First-principles data

With PBEsol, we obtain for a neutral Nb-on-Ge antisite defect in Ti3Nb2Ge3 (P6_3/mcm, no. 193) (supercell size: 32 atoms) a density of states within about 0.4 eV of the Fermi level of 0.767 states/eV per atom.
With r2SCAN, we obtain for antifluorite potassium polonide a calculated smallest direct gap of 2.086 eV.
Calculations on CaAuIn2 (Cmcm, no. 63) with r2SCAN yield a volume of 24 Å³/atom. Experiment gives it a volume of 23.29 Å³/atom (diffraction).
Calculations on a neutral Fe vacancy defect (next to 7 Co and 1 Fe) in Fe3Co4 (R-3m, no. 166) (supercell size: 28 atoms) with HSE06 yield a density of states within about 0.4 eV of the Fermi level of 0.247 states/eV per atom, a spin polarisation near the Fermi level of -22.06 %, a net spin moment of the cell of 63.54 μB and a largest spin moment on one atom of 3.263 μB.
With PBEsol, we obtain for Cl on the Te site in ordered Cd0.75Zn0.25S0.75Te0.25 (R3m, no. 160) (1 out of 4) a substitution energy of -0.2 eV.
Calculations on a MgWRh2(110) slab (P4/mmm, no. 123) (4.0 Å slab) with r2SCAN yield a density of states within about 0.2 eV of the Fermi level of 0.797 states/eV per atom.
With HSE06, we obtain for H substituting for Si in 2H-SiC (P63mc) (1 in 24) a calculated gap between filled and empty levels of 1.492 eV, a net spin moment of the cell of 1 μB and a largest spin moment on one atom of 0.373 μB.
Calculations on Zn2SiO4 (I-42d) with r2SCAN yield a volume of 11 Å³/atom. Experiment gives Zn2SiO4 (R-3) a volume of 12.52 Å³/atom (diffraction).